Computed values

Crystal, Space group, System, Method, Remark, Result, experiment
Cu3PtRh2, Amm2, +4.5% [100]/[010] shear strain, PET-MAD-S 1.6 (machine-learned potential), -, strain energy 8.991 meV per atom; stress in shear 4.960 GPa, -
ordered Na0.25Li0.75Cl0.75Br0.25, Pm-3m, -, LDA (VWN), doubtful: it includes the strain energy of another functional's geometry, enthalpy of mixing ΔH_mix from the Pm-3m end members Li4Cl3Br and Na4Cl3Br 18.29 meV per atom, -
Sc6Mg2C, Fm-3m, -, PET-OMAD-S (machine-learned potential), -, shear modulus (VRH average) 30.91 GPa; Young's modulus E in the Hill approximation 78.25 GPa; single-crystal elastic constant C11 79.63 GPa; single-crystal elastic constant C12 43.75 GPa; single-crystal elastic constant C44 44.49 GPa; Hill-averaged Poisson ratio 0.266, -
GaCuSr, P4/nmm, -, DFT-PBEsol, -, lowest optical phonon frequency at Γ (imaginary shown as negative) 36.56 cm⁻¹, -
ordered Sr0.5Ca0.5RhGe, P4mm, -, DFT-r2SCAN, -, "DOS within ~0.2 eV of E_F 0.575 states/eV per atom; Drude ħω_p (rms average over x, y and z) 3.540 eV; ω_p (basal plane) 3.477 eV; Drude plasma energy ħω_p along the c axis 3.663 eV; mean ρ_0 × λ over crystal directions 16.87 10⁻¹⁶ Ω m²; basal-plane resistivity scaling figure of merit (ρ_0λ) 17.04 10⁻¹⁶ Ω m²", -
AuTi2C, R-3m, -, DFT-PBEsol, -, calculated VBM–CBM gap 0.00 eV, -
ZrCaP2O8, C2/m, in the SrZrP2O8 lattice, DFT-PBEsol, -, lowest optical phonon frequency at Γ (imaginary shown as negative) 53.78 cm⁻¹; direction-averaged optical dielectric constant 3.115; direction-averaged n(0) 1.765, -
zinc cyanamide, I-42d, under 6 GPa pressure, DFT-HSE06, -, mean atomic volume 12.1 Å³/atom, "ZnCN2 (I-42d) at ambient pressure: volume = 13.16 Å³/atom (293 K, diffraction)"
ZnMoPt6, P4/mmm, -, LDA (VWN)+SOC, -, DOS within ~0.2 eV of E_F 0.657 states/eV per atom, -
Ni3Ir3Ge2Si, P-62m, -, MACE-MPA-0 (machine-learned potential), -, formation energy -0.31 eV atom⁻¹, -
Ga2ZnPd4Sc, P4/mmm, -, OFR2, -, formation energy -0.69 eV atom⁻¹, -
ordered Al0.25Ga0.75N, Amm2, -, DFT (LDA), -, mean atomic volume 11.3 Å³/atom, -